DFT results

| crystal | symmetry | system | method | remark | result | experiment |
|---|---|---|---|---|---|---|
| PtRh2Sc3 | P4/mmm, #123 | - | r²SCAN | - | unit-cell edge length a 3.228 Å; length of lattice vector c 9.757 Å; volumetric mass density 8.748 g/cc; average nearest-neighbor distance 2.798 Å | - |
| C3HfTaV | P-3m1, #164 | - | r²SCAN | - | unit-cell edge length a 3.142 Å; length of lattice vector c 15.19 Å; volumetric mass density 11.42 g/cc; average nearest-neighbor distance 2.189 Å | - |
| Cs2K2Sb2Zn | R-3m, #166 | - | HSE | - | unit-cell edge length a 6.389 Å; length of lattice vector c 28.71 Å; volumetric mass density 3.205 g/cc; average nearest-neighbor distance 3.176 Å | - |
| CsInTe2 | C2, #5 | - | GGA-PBEsol | doubtful | unit-cell edge length a 13.75 Å | - |
| Bi2OSr4 | I4mm, #107 | - | GGA-PBEsol | - | unit-cell edge length a 4.962 Å; length of lattice vector c 17.52 Å; volumetric mass density 6.037 g/cc; average nearest-neighbor distance 2.877 Å | - |
| BeMg3S2SeTe | Cm, #8 | -1.6% uniaxial strain along [010] | r²SCAN | - | unit-cell edge length a 14.83 Å; unit-cell edge length b 4.020 Å; length of lattice vector c 7.087 Å; volumetric mass density 3.110 g/cc; average nearest-neighbor distance 2.343 Å; shortest Te–neighbor distance in the first coordination shell 2.470 Å | - |
| MgRhZn | Amm2, #38 | +2% biaxial strain in the (100) plane | r²SCAN | - | unit-cell edge length a 4.208 Å; unit-cell edge length b 3.156 Å; length of lattice vector c 13.51 Å; volumetric mass density 7.127 g/cc; average nearest-neighbor distance 2.669 Å; shortest Zn–neighbor distance in the first coordination shell 2.655 Å | - |
| BaCuSe3Y | Cmcm, #63 | -3% biaxial strain in the (001) plane | r²SCAN | - | unit-cell edge length a 4.043 Å; unit-cell edge length b 13.60 Å; length of lattice vector c 10.82 Å; volumetric mass density 5.879 g/cc; average nearest-neighbor distance 2.641 Å; shortest Se–neighbor distance in the first coordination shell 2.454 Å | - |
| MgV2O6 | C2/m | -2.4% uniaxial strain along [100] | GGA-PBEsol | doubtful: a label or description may not fit the structure that was computed | unit-cell edge length a 9.656 Å; unit-cell edge length b 3.486 Å; length of lattice vector c 6.985 Å; volumetric mass density 3.183 g/cc; average nearest-neighbor distance 1.734 Å; shortest Mg–neighbor distance in the first coordination shell 2.020 Å | MgV2O6 (C2/m): a = 9.279, b = 3.502, c = 6.731 Å (powder, X-ray diffraction, on the paper's own axes) |
| Al2V2Zn | P-1, #2 | - | GGA-PBEsol | - | unit-cell edge length a 3.247 Å; unit-cell edge length b 4.841 Å; length of lattice vector c 5.015 Å; volumetric mass density 5.230 g/cc; average nearest-neighbor distance 2.559 Å; avg. distance from Al to its 12 NNs 2.761 Å | - |
| N3Y2Zr | C2/m, #12 | - | r²SCAN | - | unit-cell edge length a 5.843 Å; unit-cell edge length b 10.16 Å; length of lattice vector c 3.361 Å; volumetric mass density 6.330 g/cc; average nearest-neighbor distance 2.344 Å; avg. distance from Zr to its 6 NNs 2.332 Å | - |
| Se6Sn2Ti | C2/m, #12 | -1.2% uniaxial strain along [010] | r²SCAN+D3(BJ) | - | unit-cell edge length a 13.94 Å; unit-cell edge length b 3.692 Å; length of lattice vector c 9.077 Å; volumetric mass density 5.602 g/cc; average nearest-neighbor distance 2.628 Å; shortest Se–neighbor distance in the first coordination shell 2.582 Å | - |